DFT results

hcp cobalt by optB86b-vdW -> longitudinal sound velocity 6.45 km s⁻¹, shear wave velocity 3.51 km s⁻¹, Debye temperature TD 530 K [observed: longitudinal speed of sound = 5.73 km/s (298 K), transverse speed of sound = 3.04 km/s (polycrystal), Debye temperature = 443 K (0 to 4.5 K, calorimetric)]
Hg3Cs2I8 (Cm) by DFT (PBE) (remark: it relaxed far from the starting structure) -> ΔHf -0.73 eV/atom
EuK2SiSe5 (P2_1/c) by PBE0 -> average volume per atom 29.4 Å³ per atom [observed: volume = 28.44 Å³/atom (171 K, diffraction)]
praseodymium calcium oxyborate (Cm) by PBE0 (remark: 4f levels left out) -> calculated energy band gap 6.78 eV
celestine (strontium sulfate) (Pnma) by rev-vdW-DF2 -> lattice parameter a 8.367 angstrom, b-axis length 5.357 angstrom, c lattice constant 6.888 angstrom [observed: a = 8.354, b = 5.346, c = 6.867 Å (diffraction, on the paper's own axes)]
stibiocolumbite (NbSbO4) by HSE06+D3 -> average volume per atom 13.1 Å³ per atom [observed: volume = 13.47 Å³/atom (diffraction)]
olivine-type ZnTm2S4 by hybrid DFT (HSE06) (remark: 4f levels left out) -> calculated energy band gap 3.38 eV [observed: band gap = 3.6 eV (olivine type)]
hexagonal La2O3 (P-3m1) by r2SCAN+D3 -> rigidity modulus μ of the isotropic aggregate 45.0 GPa, Young's modulus (isotropic average) 120 GPa, aggregate Poisson's ratio 0.339, elastic stiffness c11 218 GPa, elastic stiffness c12 130 GPa, elastic stiffness c13 87.8 GPa
Ba3P3O10Cl (Pca2_1) by DFT (PBEsol) -> lattice parameter a 14.188 angstrom, b-axis length 5.553 angstrom, c lattice constant 14.161 angstrom [observed: a = 14.277, b = 5.597, c = 14.159 Å (293 K, diffraction, on the paper's own axes)]
Nowotny chimney-ladder Mn15Si26 by BLYP -> net magnetic moment μ 0.02 μ_B/atom
L21 AlHfNi2 by AM05 -> net magnetic moment μ 0.00 μ_B/atom
Magnéli phase tetravanadium heptoxide by DFT (LDA) -> net magnetic moment μ 0.08 μ_B/atom
jacobsite (Mn ferrite) by DFT (PBEsol) -> net magnetic moment μ 0.71 μ_B/atom [observed: saturation moment per atom = 0.714 μB (extrapolated to 0 K)]
CsBiGeS4 (P21/c), on the r2SCAN+rVV10 structure by evGW0 -> calculated direct band gap 3.34 eV
pyrochlore Y2Ti2O7 (Fd-3m) by DFT (PBE) -> average volume per atom 11.9 Å³ per atom [observed: volume = 11.70 Å³/atom (293 K, diffraction)]
bixbyite indium(III) oxide (Ia-3) by RPBE -> elastic stiffness c33 208 GPa, elastic stiffness c44 52.3 GPa, elastic stiffness c66 52.3 GPa
skutterudite cobalt triarsenide by RPBE -> rigidity modulus μ of the isotropic aggregate 80.6 GPa, Young's modulus (isotropic average) 193 GPa, aggregate Poisson's ratio 0.197, elastic stiffness c11 228 GPa, elastic stiffness c12 45.0 GPa, elastic stiffness c13 45.0 GPa
Fe14Y2B (P4_2/mnm) by BLYP -> net magnetic moment μ 1.82 μ_B/atom [observed: saturation moment per atom = 1.79 μB]
ZnTm2BaO5 (Pnma) by DFT (r2SCAN) (remark: of the electrons alone, at long wavelengths) -> optical index n 2.04, birefringence 0.0174
zincospiroffite (Zn2Te3O8) by HSEsol -> average volume per atom 14.4 Å³ per atom [observed: volume = 14.82 Å³/atom (diffraction)]
tellurobismuthite (bismuth(III) telluride) by DFT (r2SCAN) -> elastic stiffness c33 17.5 GPa, elastic stiffness c44 9.7 GPa, elastic stiffness c66 22.8 GPa [observed: C33 = 47.68 GPa (single crystal, 300 K, sound velocity), C44 = 27.38 GPa (single crystal, 300 K, sound velocity), C66 = 23.35 GPa (single crystal, 300 K, sound velocity)]
akimotoite (MgSiO3) (R-3) by r2SCAN0 -> bulk modulus B0 227 GPa [observed: bulk modulus = 212 GPa (ilmenite, adiabatic)]
sodium lutetium sulfide (R-3m) by optB86b-vdW -> calculated direct band gap 3.16 eV
cobalt(II) carbonate (R-3c) by r2SCAN+rVV10 -> elastic stiffness c33 168 GPa, elastic stiffness c44 57.9 GPa, elastic stiffness c66 76.0 GPa